Within DD-r2SCANH with spin-orbit coupling, BaZnS2 in Pnma, No. 62 is found to have a difference between the lowest direct and fundamental band gaps (E_dir − Eg) in DD-r2SCANH of 0.00 eV.
Within r2SCAN meta-GGA, the (130) surface of Ca2AuZn5 in Cmcm is found to have a surface energy of 0.95 J/m².
NdZnGa3(112) in I4mm, No. 107 was studied in PET-MAD, on structures that it relaxed and DFT didn't (remark: on the Zn side of (112), next to Ga, Nd and Zn), where its energy barrier for dissociating gaseous H2 on the surface from a machine learning force field (MLFF), with structures optimised by the same model equals 0.55 eV, its energy barrier for H2(ads) dissociation from a machine learning force field (MLFF), with structures optimised by the same model equals 0.64 eV, its MLIP transition-state energy for H2 dissociation on MLIP-relaxed structures equals 0.55 eV and its MLIP energy of adjacent coadsorbed H2 fragments (MLIP-relaxed structures) equals -0.04 eV.
CaZnO2 in Pnma was studied in r2SCAN+rVV10, where its bulk modulus B0 equals 121 GPa.
Within G0W0 with spin-orbit coupling, GeAs2Te4 in R-3m, No. 166 is found to have a computed band gap of 0.28 eV.
Within r2SCAN meta-GGA, ordered NiSn0.75Si0.25(001) in P21/m, No. 11 is found to have a r2SCAN E_ads(H2O, molecular) of -0.45 eV.
Within r2SCAN+rVV10, LaPO4 in P6222 is found to have an atomic volume of 16.1 Å³/atom. In the lab, LaPO4 (P21/c) shows a volume of 12.74 Å³/atom (diffraction).
ZrSi2(130) in Cmcm, No. 63 was studied in DFT (PBEsol), where its WF equals 4.20 eV. When ZrSi2 (Cmcm) is measured, the work function is 3.8 eV (298 K).
Bi2GeTe4(0001) in R-3m, No. 166 was studied in band alignment in G0W0 (on r2SCAN's bands), where its G0W0 ionization potential equals 5.33 eV, its G0W0 electron affinity equals 4.56 eV, its hole barrier height from Si (G0W0, most stable facet) equals -0.61 eV, its minimum band offset relative to Si (G0W0) equals -0.61 eV and its G0W0 conduction band offset at the most stable surface relative to silicon equals 0.06 eV.
Fe4Pt(310) in I4/m, No. 87 was studied in r2SCAN meta-GGA (remark: on (310), next to Fe), where its ΔE‡_diss from N2(g) (r²SCAN) equals 0.48 eV, its r2SCAN activation energy for dissociation of adsorbed N2 equals 1.38 eV, its ETS for N2 dissociation in r2SCAN equals 0.476 eV and its r2SCAN dissociative adsorption energy of N2 (adjacent fragments) equals -1.50 eV.
Within r2SCAN meta-GGA, La2Au3Ge in Fmmm, No. 69 is found to have a magnetization M of 0.00 μ_B/atom.
Y3Al4 in Cmcm, No. 63 (elements: metals) was studied in r2SCAN meta-GGA (remark: another defect is cheaper), where its energy cost of the most favourable interchange of two atoms of different species equals 2.17 eV.